| formula | symmetry | system | functional | remark | result | experiment |
|---|---|---|---|---|---|---|
| tungsten sulfide tetrabromide | P-1 | external pressure of 2 GPa | HSE06+D3 | - | mean atomic volume 27 Å3/atom | WSBr4 (P21/c) at ambient pressure: volume = 29.21 Å³/atom (diffraction) |
| CCl3F3Si | C2/m | external pressure of 3 GPa | LDA | - | directional harmonic mean hole mass ⟨1/mh*⟩⁻¹ 2.023 mₑ | - |
| SrNiH6 | R-3m | - | DSH | - | absorption edge at α = 10 μm⁻¹ 4.367 eV; optical reflectance for 589 nm light 13.38 %; refractive index at 589 nm 2.153; optical constant k at λ = 589 nm 0.000; refractive index at 193 nm 1.702; optical constant k at λ = 193 nm 1.458 | - |
| URe2 | Cmcm | +2% (001) biaxial strain | PBEsol | - | DOS near EF (about ±0.4 eV) 1.665 states/eV per atom; energy relative to the unstrained structure 13.89 meV atom⁻¹; avg. in-plane stress (+ = tension) 6.170 GPa | - |
| PtNi8 | I4/mmm | spins ferromagnetic | HSE06 | - | magnetic moment per atom 0.8 μB per atom | - |
| ZrRh | Cmmm | - | PBEsol | - | calculated energy gap 0.0 eV | ZrRh (phase not stated): band gap = 0 eV (a metal, no gap) |
| NaSrSb | P6_3/mmc | +0.5% [1-100] uniaxial strain | r²SCAN | - | mean atomic volume 32 Å3/atom | - |
| ordered InSe0.5S0.5 | P-3m1 | - | LDA | - | effective mass of electrons 0.09 mₑ | - |
| CaIrO3-type Ga2O3 | Cmcm | - | TPSS | doubtful: it includes the strain energy of another functional's geometry | formation enthalpy -1.7 eV/atom | Ga2O3 (C2/m): formation enthalpy = -1080 kJ/mol (298 K) |
| TaMoC2 | P-6m2 | - | PBEsol | without LO-TO splitting | highest-frequency Γ mode without LO–TO splitting 723 cm^-1 | - |
| C4H6O2 | Fdd2 | external pressure of 4 GPa | HSE06+BSE | doubtful: the result may have an error that comes from the set-up or the analysis | lowest bright exciton energy 5.546 eV | - |
| MgHg4SSe4 | R3m | - | PBEsol | - | calculated energy gap 0.0 eV | - |